formula  symmetry  functional  result  measured
NbPC  R-3m  DFT-LDA  DOS near E_F (about ±0.2 eV) 0.523 states/eV per atom  -
rock-salt TiC  Fm-3m  DFT (PBE)  V/N 10.2 Å³ per atom  volume = 10.13 Å³/atom (diffraction)